First-principles data

| Formula | Symmetry | Case | Functional | Remark | Result | observed |
|---|---|---|---|---|---|---|
| CdHfO3 | R-3 | - | r²SCAN | - | bulk modulus B0 157 GPa | - |
| Br4Rb2Sr | #55 | (010) slab | r²SCAN+rVV10 | - | surface energy 0.3 J/m² | - |
| BiDySe3 | #160 | - | HSE06 | 4f levels left out | calculated direct band gap 1.58 eV | - |
| BiO9Ta3 | #11 | - | r²SCAN+rVV10 | - | density 8.98 g/cm^3; formation energy with respect to competing phases 11 meV atom⁻¹; E_coh 6.92 eV/atom | - |
| Er4Se3Si | #139 | - | r²SCAN+rVV10 | 4f moments left out | magnetic moment 0.0 μB/atom | - |
| MoO4Sc | #13 | - | r²SCAN | - | modulus of rigidity 51 GPa; Young modulus 137 GPa | - |
| Zn35MoO36 | P3m1 | - | r²SCAN | the magnetic order is undecided | magnetic moment 0.0 μB/atom | - |
| As16P16Si17Zn15 | #5 | spin polarization neglected | r²SCANh | - | average volume per atom 20 A^3/atom | - |
| delafossite platinum cobaltate | - | - | r²SCAN | - | calculated electronic band gap 0.0 eV | band gap 0 eV (delafossite 3R, metallic, no gap) |
| Ba2CuZn | #38 | - | r²SCAN | - | bulk modulus B0 12 GPa | - |
| N4NiTi6 | #139 | - | r²SCAN | - | magnetic moment 0.0 μB/atom | - |
| B24CaTi11 | #166 | - | r²SCAN | - | modulus of rigidity 257 GPa; Young modulus 572 GPa | - |